DFT results

[RPBE+U] MgZn2O3 [Imm2], (010) surface, 19.6 Å film (remark: doubtful: it includes the strain energy of another functional's geometry): surface energy = 0.79 J/m2
[DFT (PBEsol)] NbSi₁₂Ta₂Ti₂V [C2]: formation energy = -0.63 eV/atom
[DFT (PBEsol)] manganese zinc telluride MnZnTe₂ [P4̄m2], neutral vacancy on the manganese sublattice, 32-atom supercell: net spin moment of the cell = 3 μB, largest spin moment on one atom = 3.944 μB
[DFT (PBE)] hexagonal diamond Si [P63/mmc], (10-10) surface, 10.0 Å film, hydrogen-capped: electron affinity = 3.61 eV
[DFT (PBEsol)] CoAg intermetallic [P6̄m2]: density of states within about 0.2 eV of the Fermi level = 1.176 states/eV per atom, mean Fermi velocity = 2.961 10⁵ m/s, spin polarisation near the Fermi level = -74.89 %, largest spin moment on one atom = 1.874 μB
[r²SCAN+D3(BJ)] ordered WS₀.₅Se₁.₅ [C2/m], freestanding sheet, number of layers: 2: cleavage energy = 0.47 J/m2
[rev-vdW-DF2] MoSe₂TaTe₂ [P6̄m2], chlorine-for-tellurium substitution, sublattice concentration 1/8: density of states within about 0.4 eV of the Fermi level = 0.388 states/eV per atom
[HSEsol] 2H-Te₂W, freestanding sheet, number of layers: 2: ionization energy = 5.06 eV
[DFT (PBEsol)] GaInPSb (112̄0) surface [R3m], 6.3 Å thick film: electron affinity = 4.82 eV
[EAM (force field)] NiAl intermetallic [R3̄m]: volume = 12.2 Å³/atom; vs experiment: NiAl (Pm-3m): volume = 11.96 Å³/atom (diffraction)
[DFT (PBE)] titanium telluride Ti₃Te₄ [C2/m], (001) surface plane, 18.6 Å thick film: work function = 4.56 eV
[DFT (PBE)] B2 CuPd (110) surface [Pm3̄m], 8.5 Å thick film: surface energy = 1.38 J/m2
[DFT (PBE)] Pt5ZnP [P4/mmm], neutral Zn-on-P antisite, 28-atom cell (remark: doubtful): density of states within about 0.4 eV of the Fermi level = 0.587 states/eV per atom
[DFT (PBEsol)] SbTe2 [P-3m1], neutral Te-on-Sb antisite, 27-atom cell, Te-rich (remark: doubtful): formation energy = -0.03 eV
[PBE+D3(BJ)] Mg2ClBr3 [P2/m]: bulk modulus = 20 GPa
[rev-vdW-DF2] tungsten titanium molybdenum sulfide WTiMo₂S₈ [P6̄m2]: density of states within about 0.4 eV of the Fermi level = 0.151 states/eV per atom
[DFT-LDA] WMoTe2S2, sheet (remark: doubtful: it includes the strain energy of another functional's geometry): formation energy = -0.57 eV/atom
[rigid-ion Morse (force field)] 2H delafossite AlCuO₂: volume = 9.8 Å³/atom; vs experiment: volume = 9.99 Å³/atom (diffraction)
[PBE+rVV10L] ordered In₀.₁₂₅Ga₀.₈₇₅As [P1], neutral vacancy on the gallium sublattice (site 7 of 7), 32-atom supercell (remark: doubtful): net spin moment of the cell = 0.001 μB, largest spin moment on one atom = 0.000 μB
[hybrid DFT (HSE06)] BiBrCdO₂ (010) surface [P2₁/m], 6.3 Å thick film: computed smallest direct gap = 4.087 eV
[PBE0@PBE] ordered CdSe₀.₅Te₀.₅ (112̄0) surface [P3m1], 4.5 Å thick film: computed smallest direct gap = 3.634 eV
[GW (G0W0 from PBE)] ordered Al₀.₇₅Ga₀.₂₅N [P4̄3m]: computed band gap = 4.75 eV; vs experiment: Al0.75Ga0.25N (alloy, wurtzite, P63mc): band gap = 5.25 eV (film, 300 K, deep-UV photoluminescence)
[PET-OMat-S (machine-learned potential)] nickel ruthenium silicide Ni₃RuSi₈ [Pm3̄m]: shear modulus (Hill average) = 41.98 GPa, Young's modulus (Hill average) = 115.5 GPa, highest zone-centre vibration of the computed cell = 418.4 cm⁻¹, energy of mixing from NiSi2 and RuSi2 in the Fm-3m structure = -35.94 meV/atom
[PBE+D3] ordered Mg₀.₂₅Zn₀.₇₅O [P4̄3m], neutral copper interstitial, 32-atom supercell, referenced to the pure elements (remark: doubtful: it includes the strain energy of another functional's geometry): formation energy = 3.17 eV